Simulation summary

| compound | space group | system | theory | remark | result | experiment |
|---|---|---|---|---|---|---|
| Hf2Ta3C5 | C2/m | on the lattice of Ti2Ta3C5 | rVV10 | - | average DOS within approximately ±0.2 eV of the Fermi level 0.250 states/eV per atom | - |
| L11 CoPt | R-3m | - | MEAM (force field) | - | V/N 13.6 Å³/atom | CoPt (P4/mmm): volume 13.34 Å³/atom (diffraction) |
| rock-salt potassium bromide | Fm-3m | - | DFT (PBEsol) | - | bulk modulus K 16 GPa | bulk modulus 15 GPa (adiabatic) |
| NbZr2CN2 | I4mm | - | r2SCAN meta-GGA | doubtful: it includes the strain energy of another functional's geometry | ΔHf -1.43 eV/atom | - |